First-principles data

## BeZnTe2 (space group Pm, No. 6), ordering with Pm symmetry, 58% of pairs unlike
AM05 results
remark: doubtful: it includes the strain energy of another functional's geometry
heat of formation: -0.35 eV/atom

## MnIr3Al2 (space group P4/mmm, No. 123)
PBEsol results
remark: not the ground state
min. optical phonon freq. at Γ (imag. as negative): 96.34 cm-1

## InGaS3 (space group Cmc2_1, No. 36), -0.5% [001] uniaxial strain
HSE06+D3(BJ) results
theoretical energy band gap: 2.85 eV
observed: unstrained InGaS3 (P61): band gap 2.73 eV (imaging spectroscopic ellipsometry)

## BaHfPb2O6 (space group P4mm, No. 99)
SOGGA11-X results
theoretical direct gap Eg,dir: 4.545 eV

## Bi2Se3 (space group C2/m), at 3 GPa
sX-LDA results
theoretical energy band gap: 0.42 eV
observed: Bi2Se3 (tetradymite, R-3m) at ambient pressure: band gap 0.27 eV (298 K)

## Ti2Fe3Al (space group P4/mmm, No. 123), +2% [001] uniaxial strain
rMS-RPBEl results
V/N: 12.6 Å³/atom

## Ag (space group Fm-3m)
PBEsol results
near-Fermi-level density of states (DOS, window half-width ≈ 0.2 eV): 0.262 states/eV per atom
Fermi-surface average of vF: 14.21 10⁵ m/s

## Cd2SSe (space group Cccm, No. 66)
PBEsol results
remark: doubtful: it relaxed to a cell whose proportions differ from the given one's by over 8%
heat of formation: -0.49 eV/atom

## Cs2NaSbO4 (space group I-4, No. 82), under an applied pressure of 1.5 GPa
revM11 results
theoretical direct gap Eg,dir: 9.891 eV

## TlPbGeO3F (space group P-6m2), at 5 GPa
HSE06 results
V/N: 18.5 Å³/atom

## TaZnAl2 (space group P4/mmm, No. 123)
SevenNet-l3i5 (machine-learned potential) results
GH: 38.09 GPa
polycrystalline Young's modulus (Hill): 103.7 GPa
relative total energy (I4/mmm phase taken as zero): -32.84 meV per atom
Poisson's ratio (Hill): 0.362
longitudinal sound speed in the polycrystalline material: 4.682 km/s
polycrystalline shear wave velocity: 2.180 km/s

## LaZrPd2Ge2 (space group P-3m1)
vdW-DF2 results
V/N: 22.0 Å³/atom

## CoNiCu (space group I4mm, No. 107)
MACE-MPA-0 (machine-learned potential) results
remark: without LO-TO splitting
maximum zone-center phonon frequency (no LO-TO splitting): 233 cm-1

## HfTi4C5 (space group R-3m, No. 166)
optB88-vdW results
near-Fermi-level density of states (DOS, window half-width ≈ 0.2 eV): 0.148 states/eV per atom

## Hg5S3SeTe (space group R3m, No. 160)
r²SCAN results
V/N: 23.1 Å³/atom

## rhombohedral BiFeO3, under biaxial strain of +2% in the (11-20) plane
HSE06 results
lattice strain perpendicular to the (11-20) planes: -1.134 %